Simulation summary

r²SCAN gives Ba2Ag2AsBi (space group P-6m2, No. 187) a ρ of 6.970 g/cm^3, an average nearest-neighbor distance of 3.034 Å, an a-axis lattice constant of 4.821 Å, a cell parameter along the c axis of 9.165 Å and a mean bond length between the Bi site and its 3 nearest neighbours of 2.784 Å.
HSE predicts that ordered Na0.25Li1.75O (space group Imm2, No. 44) has a ρ of 1.863 g/cm^3, an average nearest-neighbor distance of 1.903 Å, an a-axis lattice constant of 5.995 Å, a cell parameter along the b axis of 6.230 Å, a cell parameter along the c axis of 6.469 Å and an average nearest-neighbor distance around Li (CN = 3) of 1.921 Å.
r²SCAN gives Hf2NiGa3 (space group R-3m, No. 166) a ρ of 11.01 g/cm^3, an average nearest-neighbor distance of 2.657 Å, an a-axis lattice constant of 5.172 Å, a cell parameter along the c axis of 12.20 Å and a mean bond length between the Ga site and its 6 nearest neighbours of 2.565 Å.
r²SCAN gives CsNaSe (space group P4/nmm, No. 129) a ρ of 3.856 g/cm^3, an average nearest-neighbor distance of 3.207 Å, an a-axis lattice constant of 4.989 Å, a cell parameter along the c axis of 8.128 Å and a mean bond length between the Cs site and its 9 nearest neighbours of 3.754 Å. In the lab, it shows a = 4.99, c = 8.087 Å (diffraction).
r2SCAN+rVV10 gives TiPtS3Te (space group P3m1, No. 156) a ρ of 6.019 g/cm^3, an average nearest-neighbor distance of 2.458 Å, an a-axis lattice constant of 3.555 Å, a cell parameter along the c axis of 11.76 Å and a mean bond length between the Ti site and its 3 nearest neighbours of 2.395 Å.
GGA-PBEsol gives Ca2DyO3 (space group P-3m1, No. 164) a ρ of 5.930 g/cm^3, an average nearest-neighbor distance of 2.378 Å, an a-axis lattice constant of 3.357 Å, a cell parameter along the c axis of 8.337 Å and a mean bond length between the Dy site and its 6 nearest neighbours of 2.385 Å.
HSE predicts that Cs2AuBr (space group R-3m) has a ρ of 4.432 g/cm^3, an average nearest-neighbor distance of 3.692 Å, an a-axis lattice constant of 5.228 Å, a cell parameter along the c axis of 25.77 Å and a mean bond length between the Br site and its 6 nearest neighbours of 3.680 Å.
r2SCAN+D3(BJ) predicts that NbTe2 (space group P63/mmc, No. 194) has a ρ of 7.268 g/cm^3, an average nearest-neighbor distance of 2.795 Å, an a-axis lattice constant of 3.692 Å, a cell parameter along the c axis of 26.95 Å and a mean bond length between the Te site and its 3 nearest neighbours of 2.795 Å. As measured, NbTe2 (hexagonal) has a density of 7.6 g/cm³ (298 K).